Computed values

At the HSE06 level, YScIn2N4 (space group Cm) (+3% shear strain between [001] and [010]) shows a calculated bandgap energy of 2.12 eV.

At the HSEsol level, a nanosheet of TiPbCl3I3 shows a calculated E_g (direct) of 2.267 eV.

At the PBEsol level, LiAsSe2 (space group C2/m) (started as C2/m) shows a VRH shear modulus G of 19.21 GPa, a VRH-averaged elastic modulus E of 47.72 GPa, a ν_H of 0.242, a longitudinal wave speed c_L in a polycrystal of 3.411 km/s, a v_t (polycrystal) of 1.991 km/s and a Debye temperature Θ_D from the average sound velocity of 240.1 K.

At the SevenNet-l3i5 (machine-learned potential) level, VGe3 (space group Pm-3n) shows an enthalpy of formation of 0.21 eV atom⁻¹.

According to r²SCAN, SnZrBa2O6 (space group P4/mmm) (uniaxial strain ε = +1% along [100]) has a calculated bandgap energy of 2.95 eV. As measured, unstrained BaZr0.5Sn0.5O3 (alloy, Pm-3m) has a band gap of 4.2 eV (UV-vis diffuse reflectance at room temperature).

According to PBEsol, α-tungsten monocarbide (under biaxial strain of -1% in the (0001) plane) has a N(E) within ~0.2 eV of E_F of 0.137 states/eV per atom, a strain energy per atom of 6.507 meV atom⁻¹ and an average in-plane normal stress (+ tensile, − compressive) of -9.546 GPa.

According to PBE, Al16NiCo6Sc6 (space group Fm-3m) has an enthalpy of formation of -0.57 eV atom⁻¹.

According to CHGNet 0.3.0 (machine-learned potential), Cd2BaSb2 (space group P-3m1) has a VRH shear modulus G of 0.65 GPa, a VRH-averaged elastic modulus E of 1.92 GPa, a C11 of 24.54 GPa, a C12 of 23.12 GPa, a C13 of 16.32 GPa and a C33 of 13.31 GPa.

At the LDA level, MgKSb (space group P4/nmm) (remark: doubtful) shows a static dielectric constant ε_0 of 12.2.

At the PET-OMat-S (machine-learned potential) level, rock-salt indium(III) nitride (space group Fm-3m) shows an enthalpy of formation of 0.25 eV atom⁻¹. As measured, InN (P63mc) has a formation enthalpy of -4.8 kcal/mol (298 K).

According to LDA, Al3B5As8 (space group Pm) (at a pressure of 6 GPa) has a N(E) within ~0.4 eV of E_F of 0.222 states/eV per atom.

According to PBE, ordered AlP0.5As0.5 (space group R3m) has a m_e* of 0.33 mₑ.

At the PBE level, CaC2-type barium dioxide shows an atomic volume of 17.0 Å³/atom. When it is measured, the volume is 16.33 Å³/atom (diffraction).

At the Stillinger-Weber (force field) level, CdZn5S5Se (space group P3m1) shows a compression modulus of 81 GPa.

At the SevenNet-l3i5 (machine-learned potential) level, Ti8C5 (space group R-3m) shows an atomic volume of 12.5 Å³/atom.

At the PBEsol level, ordered Ga0.8Al0.2N (space group R-3m) shows a m_e* of 0.26 mₑ.

At the B3LYP level, SnTiCa2O6 (space group P4/mmm) (at a pressure of 12 GPa) shows a calculated E_g (direct) of 4.438 eV.

According to PBE0@PBE, a nanosheet of CdBrI (in-plane strain: +1.6%, biaxial) has a calculated bandgap energy of 4.34 eV.

According to SevenNet-0 (machine-learned potential), Bi2AgS3Br (space group P2_1/m) (uniaxially strained by +2.4% along [100], zero transverse strain) has a strain energy per atom of 1.844 meV atom⁻¹ and a uniaxial normal stress (compression negative) of 0.949 GPa.

At the PBEsol level, ordered K1.5Na1.5Au3As2 (space group Cm) (remark: doubtful: the gap is so narrow that the bands may be inverted) shows a direction-averaged hole mass m_h (harmonic mean) of 0.175 mₑ.

According to PBE, Ni2CoY2P5 (space group Ibam) has an atomic volume of 14.8 Å³/atom.

According to mBJ, ordered Mg0.25Cd0.25Zn0.5O (space group P3m1) has a direction-averaged hole mass m_h (harmonic mean) of 1.289 mₑ.

At the PBEsol level, calcium ruthenium trioxide (space group I4/mcm) (in the SrRuO3 lattice) shows a net magnetic moment μ of 0.34 μB per atom.

According to PBEsol, Sn2Y (space group Cmce) has an enthalpy of formation of -0.55 eV atom⁻¹. In experiments on Sn2Y (Cmcm), the formation enthalpy is -195 kJ/mol, or -0.672 eV per atom (give or take 0.043, at room temperature, by calorimetry).

At the LDA level, PtNi3GeSi3 (space group Pm) shows a N(E) within ~0.2 eV of E_F of 0.309 states/eV per atom.

At the r²SCAN level, GaSc2Y2N5 (space group C2/m) shows a direction-averaged hole mass m_h (harmonic mean) of 0.509 mₑ.

According to PBEsol, Cu3NiRu (space group I4mm) (under biaxial strain of -2.4% in the (110) plane) has a N(E) within ~0.2 eV of E_F of 1.001 states/eV per atom, a strain energy per atom of 10.44 meV atom⁻¹ and an average in-plane normal stress (+ tensile, − compressive) of -6.126 GPa.

According to PET-OMAD-S (machine-learned potential), cubic diamond (carbon) (at a pressure of 1.5 GPa) has a compression modulus of 430 GPa. In the lab, C (diamond, Fd-3m) at ambient pressure shows a bulk modulus of 444.8 GPa (Brillouin scattering).

According to PBEsol, a nanosheet of ordered InTe0.5Se0.5 has an average in-plane Young's modulus Y_2D of 45.91 N/m.

According to PBEsol, titanium mononitride (uniaxial strain ε = -0.8% along [111]) has a unit cell dimension a of 4.201 Å, a theoretical density of 5.543 g/cm3, a mean distance to the closest neighbouring atom of 2.101 Å, a distance from titanium to the closest atom in its first coordination shell of 2.101 Å, a longest Ti–X distance (X = first-shell neighbor) of 2.101 Å and a strain averaged over the two transverse directions of 0.212 %. Experimentally, unstrained TiN (face-centred cubic, Fm-3m) has a density of 5.43 g/cm³. Experimentally, unstrained TiN (rock-salt, Fm-3m) has a = 4.242 Å (relaxed).

At the r2SCAN+rVV10 level, a nanosheet of tungsten telluride (uniaxial ΔL/L_0 = +0.8% along the in-plane direction orthogonal to a shortest lattice vector) shows a strain energy per atom of 0.647 meV atom⁻¹ and a 2D uniaxial stress σ (positive in tension) of 0.737 N/m.

According to PBE, SiSbAsO7 (space group P6_3) (under biaxial strain of +1.6% in the (11-20) plane) has a direction-averaged hole mass m_h (harmonic mean) of 3.009 mₑ, a strain energy per atom of 2.891 meV atom⁻¹ and an average in-plane normal stress (+ tensile, − compressive) of 2.296 GPa.